Task: estimate the BEEF-vdW result for BeMgZn2S4 (P-42m).
Answer: formation energy per atom -1.1 eV atom⁻¹

Task: estimate the revTPSS result for CdHfN2 (R-3m) (remark: doubtful).
Answer: hole effective mass m_h* harmonically averaged over directions 0.588 mₑ

Q: What does PET-OMAD-S (machine-learned potential) give for Ga3AlP3As (Cm)?
A: The volume is 21 Å3/atom.

Task: estimate the SevenNet-l3i5 (machine-learned potential) result for Mg3Zr2 (R-3m).
Answer: formation energy per atom 0.0 eV atom⁻¹

Task: estimate the r2SCAN meta-GGA result for RuIrGe2 (Pmc21).
Answer: intrinsic resistivity at 300 K 59 μΩ cm

Task: estimate the r2SCAN meta-GGA result for Au2SnSb (R-3m) ((11-20) plane strained biaxially by +0.75%).
Answer: unit-cell edge length c 19.35 Å, calculated density 11.35 g/cm^3, average nearest-neighbor distance ⟨d_NN⟩ 2.843 Å, shortest Sb nearest-neighbour distance 2.846 Å, maximum first-shell bond length around antimony 2.867 Å and lattice strain Δd/d_0 of the (11-20) planes -0.980 %

Task: estimate the MACE-MPA-0 (machine-learned potential) result for CsCl-type cobalt monosilicide.
Answer: formation energy per atom -0.4 eV atom⁻¹
As measured, CoSi (FeSi type, P213) has a formation enthalpy of -24 kcal/mol.

Task: estimate the HSE06 hybrid DFT result for V2PdAgS4 (P-3m1).
Answer: density of states within about 0.2 eV of the Fermi energy 0.213 states/eV per atom

Q: What does DFT (PBEsol) give for B2NP (P-4m2) ((110) plane strained biaxially by -3%)?
A: The calculated band gap is 0.7 eV.

Task: estimate the DFT-LDA result for CdHgO2 (R-3m).
Answer: calculated lowest direct bandgap 0.458 eV

Q: What does GAM give for LiAlS2 (lithium aluminum disulfide) (P-4m2)?
A: The polycrystalline shear modulus in the Voigt-Reuss-Hill approximation is 25.21 GPa, the E_VRH is 64.57 GPa, the elastic constant C11 is 117.3 GPa, the elastic constant C12 is 9.80 GPa and the elastic constant C13 is 31.31 GPa.

Task: estimate the HSE06 hybrid DFT result for rutile ruthenium dioxide ((110) plane strained biaxially by +1.5%).
Answer: volume 10 Å3/atom
As measured, unstrained RuO2 (P42/mnm) has a volume of 10.46 Å³/atom (diffraction).